DFT results

1. Pd<sub>4</sub>Zn<sub>2</sub>CdSn in P4/mmm: DFT (PBEsol) ΔE<sub>f</sub> -0.5 eV/atom
2. zircon-type LuVO4 in I41/amd, +1.6% biaxial strain in the (001) plane: DFT (PBEsol) volume 13 Å³/atom [measured: unstrained LuVO4 (I41/amd): volume = 12.80 Å³/atom (298 K, diffraction)]
3. RbMgAuSe<sub>2</sub> in P2/c, cell parameters taken from KMgAuSe<sub>2</sub>: DD-RSH-CAM calculated band gap E<sub>g</sub> 3.8 eV
4. BaB<sub>2</sub>SiSe<sub>6</sub> in P1: DFT (PBEsol) bulk modulus B 41 GPa
5. titanium orthosilicate (TiSiO<sub>4</sub>) in P2/c: r2SCAN meta-GGA (remark: without LO-TO splitting) highest-frequency Γ mode without LO–TO splitting 867 cm⁻¹
6. Ag<sub>5</sub>Al in P4/mmm, pressure: 3 GPa: r2SCAN+SOC volume 16 Å³/atom
7. Mg<sub>3</sub>ZrTi<sub>2</sub>Pd<sub>6</sub> in Immm: PET-OMAD-S (machine-learned potential) volume 16 Å³/atom
8. LuRu<sub>3</sub>B<sub>2</sub> in P6/mmm: PET-OMat-S (machine-learned potential) volume 13 Å³/atom [measured: volume = 12.88 Å³/atom (diffraction)]